formula	symmetry	system	theory	remark	result	observed
Al₃As₂Sb	P3m1	(11-20) surface plane, 6.2-Å-thick slab	r2SCAN	-	mean distance to the nearest neighbour 2.476 Å; distance between the film's outermost nuclei 4.949 Å; shortest distance between two atoms 2.418 Å	-
In2PSb	-	(11-20) film, about 9 Å thick ({110} on the underlying cubic axes), with Bi for the outermost Sb	PBE+D4	-	ionization potential 4.60 eV	-
CdHgZnTe₃	Imm2	(0 1 0) surface plane, 11.4-Å-thick slab	PBE	-	surface energy 0.18 J/m²	-
Hf5VC2N4	Cm	Ti substituting for Hf (site 3 of 5), 1 in 15	r2SCAN	doubtful: it includes the strain energy of another functional's geometry	substitution energy 0.66 eV	-
Nb2VSi6	C222	neutral V-on-Si antisite (next to 2 Nb, 5 Si and 3 V), 36-atom cell, from the pure elements	PBEsol	-	defect formation energy 1.62 eV	-
MnNi₃Ti₂O₈	R-3m	-	PBEsol	-	net moment 0.76 μB per atom	-
MnBi2Te4	R-3m	Cl substituting for Te (next to 3 Mn), 1 in 16	PBE+D3(BJ)	-	lattice constant a 4.254 Å; lattice constant c 40.45 Å; mean distance from the doped site to its 3 nearest neighbours 2.754 Å; change in volume per atom -0.933 %	-
LaPtGe	I4₁md	(1 1 0) surface plane, 4.6-Å-thick slab	PET-OMat-S (machine-learned potential)	-	surface energy 0.90 J/m²	-
Sn₃Se₂Te	Immm	(1 0 0) surface plane, 6.5-Å-thick slab	PBE	-	work function 4.31 eV	-
zirconium(IV) silicate (ZrSiO₄)	I-4m2	-	PBEsol	-	highest zone-centre vibration of the computed cell 1118 cm⁻¹	-
Y₄Bi₂NbSbO₁₄	C2/m	-	SevenNet-l3i5+D3(BJ) (machine-learned potential)	-	energy of formation -2.61 eV per atom	-
Ni₃Sn₄	C2/m	-	PW91	doubtful: it includes the strain energy of another functional's geometry	energy of formation -0.13 eV per atom	formation enthalpy -168 kJ/mol
low cristobalite (silicon(IV) oxide)	-	(1 0 0) surface plane, 5.0-Å-thick slab	HSE06@PBE	-	calculated smallest direct gap 7.668 eV	bulk SiO2 (P42/mnm): optical gap 8.75 eV (single crystal, 290 K, optical absorption threshold)
InAlN2	Pna21	(100) surface, 5.8 Å film	HSE06@PBE	-	electron affinity 3.94 eV	-
CsRbHfF₆	P3m1	-	vdW-DF-C09	-	shear modulus (Hill average) 17.30 GPa; Young's modulus (Hill average) 44.96 GPa; highest zone-centre vibration of the computed cell 584.7 cm⁻¹; energy of mixing from Cs2HfF6 and Rb2HfF6 in the P-3m1 structure 5.696 meV/atom; Poisson's ratio (Hill average) 0.299; longitudinal speed of sound in a polycrystal 3.321 km/s	-
BiSbAs2O10	P-1	neutral O vacancy (site 3 of 5), 28-atom cell, from the pure elements	LDA	doubtful: it includes the strain energy of another functional's geometry	defect formation energy 1.10 eV	-